Calculated properties

| Compound | Space group | Case | Method | Result | experiment |
|---|---|---|---|---|---|
| Sr₂HfPbO₆ | Fm3̄m | at 1.5 GPa | DFT-r2SCAN | a-axis length 8.305 Å; density 7.619 g cm⁻³; ⟨d_NN⟩ 2.223 Å; shortest O–X distance (X in the first shell) 2.035 Å; maximum distance from O to its first-shell neighbors 2.118 Å; relative volume change -0.940 % | - |
| KNa2CuO2 | I4mm | - | DFT-PBEsol | a-axis length 4.378 Å; unit-cell edge length c 10.54 Å; density 2.969 g cm⁻³; ⟨d_NN⟩ 2.111 Å | - |
| Mo₂SeTe₃ | P3m1 | - | rev-vdW-DF2 | a-axis length 3.476 Å; unit-cell edge length c 13.79 Å; density 7.522 g cm⁻³; ⟨d_NN⟩ 2.672 Å | - |
| HfTi3Si4 | Pmn21 | -1% biaxial strain in the (001) plane | DFT (LDA) | a-axis length 3.590 Å; lattice constant b 12.86 Å; unit-cell edge length c 5.021 Å; density 6.223 g cm⁻³; ⟨d_NN⟩ 2.458 Å; shortest Si–X distance (X in the first shell) 2.373 Å | - |
| W4S5Se3 | Cm | +1% uniaxial strain along [001] | PBE+D3(BJ) | a-axis length 25.39 Å; lattice constant b 3.194 Å; unit-cell edge length c 5.594 Å; density 8.501 g cm⁻³; ⟨d_NN⟩ 2.441 Å; shortest W–X distance (X in the first shell) 2.404 Å | - |
| InGaO₃ | R3c | +1.6% uniaxial strain along [11-20] | DFT-PBEsol | a-axis length 5.257 Å; unit-cell edge length c 13.75 Å; density 6.965 g cm⁻³; ⟨d_NN⟩ 1.980 Å; shortest Ga–X distance (X in the first shell) 1.941 Å; maximum distance from Ga to its first-shell neighbors 2.127 Å | - |
| HfGeSi₂O₈ | Pm | +1.5% biaxial strain in the (010) plane | DFT-PBEsol | a-axis length 4.451 Å; lattice constant b 2.845 Å; unit-cell edge length c 9.059 Å; density 6.302 g cm⁻³; ⟨d_NN⟩ 1.856 Å; shortest Hf–X distance (X in the first shell) 2.004 Å | - |
| anatase (titanium dioxide) | - | - | DFT-r2SCAN | a-axis length 3.786 Å; unit-cell edge length c 9.591 Å; density 3.858 g cm⁻³; ⟨d_NN⟩ 1.937 Å; shortest O–X distance (X in the first shell) 1.937 Å; maximum distance from O to its first-shell neighbors 1.989 Å | a = 3.787, c = 9.547 Å (powder X-ray diffraction), density 3.9 g/cm³ (anatase, theoretical density) |
| GaAl5Sb6 | Pm | - | DFT-PBEsol | a-axis length 7.540 Å; lattice constant b 4.361 Å; unit-cell edge length c 10.66 Å; density 4.431 g cm⁻³; ⟨d_NN⟩ 2.663 Å; lattice parameter β (conventional cell) 90.06 deg | - |
| zincblende boron phosphide | F4̄3m | - | DFT-PBEsol | a-axis length 4.521 Å; density 3.004 g cm⁻³; ⟨d_NN⟩ 1.957 Å; shortest P–X distance (X in the first shell) 1.957 Å; maximum distance from P to its first-shell neighbors 1.957 Å | a = 4.538 Å, density 2.97 g/cm³ (cubic, theoretical density) |
| Hf₂N₂S | P3̄m1 | - | DFT-PBE | a-axis length 3.588 Å; unit-cell edge length c 6.426 Å; density 9.668 g cm⁻³; ⟨d_NN⟩ 2.257 Å | - |
| tantalum pentoxide | Cmmm | +1.5% uniaxial strain along [100] | DFT-PBEsol | a-axis length 3.903 Å; lattice constant b 12.92 Å; unit-cell edge length c 3.863 Å; density 7.536 g cm⁻³; ⟨d_NN⟩ 1.941 Å; shortest O–X distance (X in the first shell) 1.904 Å | unstrained Ta2O5 (β (orthorhombic)): density 8.18 g/cm³ (296 K) |
| Cu2Cd2N | P4/mmm | at 1.5 GPa | DFT-r2SCAN | a-axis length 3.862 Å; unit-cell edge length c 5.143 Å; density 7.920 g cm⁻³; ⟨d_NN⟩ 2.219 Å; shortest Cu–X distance (X in the first shell) 1.931 Å; maximum distance from Cu to its first-shell neighbors 1.931 Å | - |
| TbCo₂Ni₃ | Cmmm | - | DFT-PBEsol | a-axis length 4.693 Å; lattice constant b 8.443 Å; unit-cell edge length c 3.920 Å; density 9.684 g cm⁻³; ⟨d_NN⟩ 2.437 Å; shortest Tb–X distance (X in the first shell) 2.746 Å | - |
| RuTa3O8 | Cm | at 6 GPa | DFT-r2SCAN | a-axis length 12.28 Å; lattice constant b 3.991 Å; unit-cell edge length c 6.561 Å; density 8.477 g cm⁻³; ⟨d_NN⟩ 1.914 Å; mean distance between the ruthenium site and the 7 closest atoms 2.115 Å | - |
| germanium monosulfide | Fm3̄m | - | rVV10 | a-axis length 5.508 Å; density 4.162 g cm⁻³; ⟨d_NN⟩ 2.754 Å; minimum nearest-neighbour distance for Ge 2.754 Å | GeS (amorphous): density 3.31 g/cm³ |
| Ag2CuSn | Pmm2 | +1.6% biaxial strain in the (001) plane | DFT-PBEsol | a-axis length 4.668 Å; lattice constant b 5.994 Å; unit-cell edge length c 4.868 Å; density 9.703 g cm⁻³; ⟨d_NN⟩ 2.807 Å; shortest Sn–X distance (X in the first shell) 2.788 Å | - |
| W₂Mo₃N₅ | P6̄m2 | +1.6% uniaxial strain along [0001] | DFT-PBE | a-axis length 2.859 Å; unit-cell edge length c 14.63 Å; density 11.63 g cm⁻³; ⟨d_NN⟩ 2.185 Å; shortest N–X distance (X in the first shell) 2.164 Å; maximum distance from N to its first-shell neighbors 2.260 Å | - |
| GaAlN₂ | P4/mmm | -1% uniaxial strain along [001] | DFT-PBE | a-axis length 2.963 Å; unit-cell edge length c 4.138 Å; density 5.701 g cm⁻³; ⟨d_NN⟩ 2.069 Å; shortest Ga–X distance (X in the first shell) 2.069 Å; maximum distance from Ga to its first-shell neighbors 2.095 Å | - |
| PtCu3 | Pm-3m | - | DFT-PBEsol | a-axis length 3.667 Å; density 12.99 g cm⁻³; ⟨d_NN⟩ 2.593 Å | a = 3.68 Å (cP4) |
| GeSi₂N₄ | P2₁/m | -3% biaxial strain in the (001) plane | DFT-PBEsol | a-axis length 7.510 Å; lattice constant b 2.876 Å; unit-cell edge length c 7.855 Å; density 4.115 g cm⁻³; ⟨d_NN⟩ 1.732 Å; shortest Ge–X distance (X in the first shell) 1.800 Å | - |
| Ta2Nb2TiC5 | Cm | -1.2% biaxial strain in the (010) plane | DFT-PBE | a-axis length 10.33 Å; lattice constant b 3.172 Å; unit-cell edge length c 7.626 Å; density 10.02 g cm⁻³; ⟨d_NN⟩ 2.180 Å; shortest Nb–X distance (X in the first shell) 2.176 Å | - |
| Ge₄Si | Imma | +1.5% biaxial strain in the (001) plane | DFT-PBEsol | a-axis length 4.038 Å; lattice constant b 4.040 Å; unit-cell edge length c 27.66 Å; density 4.690 g cm⁻³; ⟨d_NN⟩ 2.441 Å; shortest Si–X distance (X in the first shell) 2.396 Å | - |
| NbW₂C₂N | P3m1 | +2% biaxial strain in the (0001) plane | DFT (LDA) | a-axis length 2.960 Å; unit-cell edge length c 8.437 Å; density 12.93 g cm⁻³; ⟨d_NN⟩ 2.193 Å; shortest N–X distance (X in the first shell) 2.183 Å; maximum distance from N to its first-shell neighbors 2.260 Å | - |